First-principles data

Calculations on Ta5W [P-3m1] with vdW-DF3-opt2 yield an atomic volume of 17.5 Å3/atom.
With WC, we obtain for AgScSnO4 [I-4] an atomic volume of 17.7 Å3/atom.
Calculations on V4InC2Sb [P-6m2] with DFT-r2SCAN yield an atomic volume of 13.5 Å3/atom.
With r2SCAN+D4, we obtain for zinc-blende InN ([111] axis strained uniaxially by +2.4%) an atomic volume of 15.7 Å3/atom. Experiment gives unstrained InN (P63mc) a volume of 15.39 Å³/atom (diffraction).
Calculations on Pd5Sn [R32] with vdW-DF3-opt2 yield an atomic volume of 15.6 Å3/atom.
Calculations on KF2H [P63/mmc] with DFT-PBEsol yield an atomic volume of 16.9 Å3/atom. Experimentally, KF2H (I4/mcm) has a volume of 13.68 Å³/atom (diffraction).
With LAK, we obtain for Ti4CSb2P [P-3m1] an atomic volume of 16.8 Å3/atom.
With SevenNet-l3i5+D3(BJ) (machine-learned potential), we obtain for YCd2SbO6 [R3] an atomic volume of 13.4 Å3/atom.
Calculations on TiPtZn [Cmcm] with SevenNet-l3i5 (machine-learned potential) yield an atomic volume of 15.7 Å3/atom.
With SevenNet-0 (machine-learned potential), we obtain for ordered Ga0.25Sc0.5Al0.25N [Pmmm] an atomic volume of 10.4 Å3/atom.
Calculations on HfIn2Al [I-4m2] with DFT-PBEsol yield an atomic volume of 20.0 Å3/atom.
Calculations on Ba2LuAsO6 [Fm-3m] with DFT-r2SCAN yield an atomic volume of 13.5 Å3/atom.
Calculations on HfSc2Cu3Al6 [C2/m] with PET-MAD-S 1.6 (machine-learned potential) yield an atomic volume of 15.9 Å3/atom.
With r2SCAN+rVV10, we obtain for Co2Pd5Pt [I4/mmm] an atomic volume of 14.1 Å3/atom.
Calculations on Cs2KRbAu2P2 [Pm] with DFT-PBEsol yield an atomic volume of 31.3 Å3/atom.
With rVV10, we obtain for Sb2AsS2 [C2/m] (under 2 GPa) an atomic volume of 24.4 Å3/atom. Measurements on Sb2AsS2 (C2/m) at ambient pressure find a volume of 24.04 Å³/atom (diffraction).